- U3Si (P42/mmc): DFT (r2SCAN) (remark: the magnetic order is undecided) max. atomic moment 1.69 μB, saturation magnetization 0.45 T, magnitude of the spin polarization at the Fermi level 17 %, FM stabilisation energy against the most favourable competing order 43 meV per magnetic atom
- Mg2Ru2O7 (I4122): DFT (r2SCAN) max. atomic moment 1.25 μB, saturation magnetization 0.00 T, FM stabilisation energy against the most favourable competing order -166 meV per magnetic atom
- YMn2Fe2Al8 (Fmmm): DFT (r2SCAN) max. atomic moment 2.72 μB, saturation magnetization 0.52 T, magnitude of the spin polarization at the Fermi level 19 %, FM stabilisation energy against the most favourable competing order 23 meV per magnetic atom
- ScFeAs2 (P3m1): DFT (r2SCAN) max. atomic moment 3.20 μB, saturation magnetization 0.00 T, magnitude of the spin polarization at the Fermi level 0.00 %, FM stabilisation energy against the most favourable competing order -254 meV per magnetic atom
- inverse trirutile V2WO6: r²SCAN+U max. atomic moment 1.51 μB, saturation magnetization 0.00 T, FM stabilisation energy against the most favourable competing order -20 meV per magnetic atom [measured: ordered moment 0.9 μB (for V, neutron powder diffraction)]
- La2FeVO6 (P21/c): r²SCAN+U max. atomic moment 3.95 μB, saturation magnetization 0.29 T, FM stabilisation energy against the most favourable competing order -59 meV per magnetic atom
- ZrFeSi (P-62m): DFT (r2SCAN) (remark: the magnetic order is undecided) max. atomic moment 2.29 μB, saturation magnetization 0.13 T, magnitude of the spin polarization at the Fermi level 13 %, FM stabilisation energy against the most favourable competing order -90 meV per magnetic atom
- Sr3V2MoGe3 (Pmma): DFT (r2SCAN) (remark: the magnetic order is undecided) max. atomic moment 1.34 μB, saturation magnetization 0.01 T, magnitude of the spin polarization at the Fermi level 1 %
- HoTi3Sn (Pmma): DFT (r2SCAN) (remark: 4f moments left out; the magnetic order is undecided) max. atomic moment 0.44 μB, saturation magnetization 0.04 T, magnitude of the spin polarization at the Fermi level 1 %
- wurtzite MnO: r²SCAN+U max. atomic moment 4.01 μB, saturation magnetization 0.00 T, FM stabilisation energy against the most favourable competing order -139 meV per magnetic atom [measured: MnO (Fm-3m): ordered moment 5 μB (for Mn, neutron diffraction)]
- MnIr3 (Pm-3m): DFT (r2SCAN) max. atomic moment 3.41 μB, saturation magnetization 0.00 T, magnitude of the spin polarization at the Fermi level 0.00 %, FM stabilisation energy against the most favourable competing order -40 meV per magnetic atom
- Zn3MnVN4 (Cmc21): DFT (r2SCAN) max. atomic moment 3.41 μB, saturation magnetization 0.05 T, magnitude of the spin polarization at the Fermi level 3 %, FM stabilisation energy against the most favourable competing order -129.4 meV per magnetic atom
- CuMgNiCoSe4 (R3m): r²SCAN+rVV10 (remark: the magnetic order is undecided) max. atomic moment 0.75 μB, saturation magnetization 0.03 T, magnitude of the spin polarization at the Fermi level 7 %, FM stabilisation energy against the most favourable competing order 0.0 meV per magnetic atom
- NdNi2SbO6 (P63/m): r²SCAN+U+rVV10 (remark: 4f moments left out) max. atomic moment 1.69 μB, saturation magnetization 0.00 T, FM stabilisation energy against the most favourable competing order -6 meV per magnetic atom
- ErNi2ScO5 (P2/c): hybrid DFT (HSE06) (remark: 4f moments left out) max. atomic moment 1.70 μB, saturation magnetization 0.00 T, FM stabilisation energy against the most favourable competing order -49 meV per magnetic atom
- BaMnO3 (P-6m2): DFT (r2SCAN) max. atomic moment 2.43 μB, saturation magnetization 0.00 T, FM stabilisation energy against the most favourable competing order -101 meV per magnetic atom [measured: BaMnO3 (hexagonal, P63/mmc): ordered moment 3 μB (for Mn, 1.8 K)]
- BaNi2TiO6 (Cm): r²SCAN+U max. atomic moment 1.69 μB, saturation magnetization 0.05 T, magnitude of the spin polarization at the Fermi level 100 %, FM stabilisation energy against the most favourable competing order -41 meV per magnetic atom
- CuCdO2 (P2/c): r²SCAN+U max. atomic moment 0.65 μB, saturation magnetization 0.03 T, magnitude of the spin polarization at the Fermi level 46 %, FM stabilisation energy against the most favourable competing order -44 meV per magnetic atom
- FeAuSe2 (Ibam): r²SCAN+rVV10 max. atomic moment 3.32 μB, saturation magnetization 0.00 T, magnitude of the spin polarization at the Fermi level 0.00 %, FM stabilisation energy against the most favourable competing order -297.9 meV per magnetic atom
- Y12MnCo4Pb (Immm): DFT (r2SCAN) max. atomic moment 4.16 μB, saturation magnetization 0.00 T, magnitude of the spin polarization at the Fermi level 0.00 %, FM stabilisation energy against the most favourable competing order -5 meV per magnetic atom
- Fe2CoNi (P4/mmm): DFT (r2SCAN) max. atomic moment 3.11 μB, saturation magnetization 2.21 T, magnitude of the spin polarization at the Fermi level 75 %, FM stabilisation energy against the most favourable competing order 45 meV per magnetic atom
- Mn9Pd9C2 (P42/m): DFT (r2SCAN) max. atomic moment 4.21 μB, saturation magnetization 0.00 T, magnitude of the spin polarization at the Fermi level 0.00 %, FM stabilisation energy against the most favourable competing order -100 meV per magnetic atom
- Y2AgNiO5 (C2/m): r²SCAN+U max. atomic moment 0.88 μB, saturation magnetization 0.00 T, FM stabilisation energy against the most favourable competing order -88 meV per magnetic atom
- Nb2MoTe4 (P-1): r²SCAN+rVV10 (remark: the magnetic order is undecided) max. atomic moment 1.09 μB, saturation magnetization 0.03 T, magnitude of the spin polarization at the Fermi level 15 %, FM stabilisation energy against the most favourable competing order -74 meV per magnetic atom